r2SCAN predicts that Y2SbTe (space group P4/mmm) has a volume of 29.6 A^3/atom.
r2SCAN predicts that SiTeS (space group Pbcm) has a volume of 31.8 A^3/atom.
r2SCAN predicts that LaRu2C2 (space group I4/mmm) has a volume of 14.7 A^3/atom.
r2SCAN predicts that Hf6NiAl2 (space group P-62m) has a volume of 19.5 A^3/atom.
r2SCAN gives Cu12Al3Si (space group P4/mmm) a volume of 11.9 A^3/atom.
HSE06 gives Tb3In5S12 (space group P21/m) a volume of 22.6 A^3/atom. When it is measured, the volume is 22.64 Å³/atom (diffraction).
r2SCAN+rVV10 gives Ti2AsTe2 (space group R-3m) a volume of 23.0 A^3/atom.
r2SCAN predicts that CsHgIn6 (space group P4/mmm) has a volume of 30.6 A^3/atom.
r2SCAN predicts that Rh4GeAs3 (space group Pm) has a volume of 15.4 A^3/atom.
PBE0 gives orthorhombic In2Mo3O12 a volume of 18.8 A^3/atom.
r2SCAN+rVV10 predicts that AgCd2InSe4 (space group Cm) has a volume of 28.0 A^3/atom.
r2SCAN gives FeCo2 (space group P4/mmm) a volume of 11.3 A^3/atom.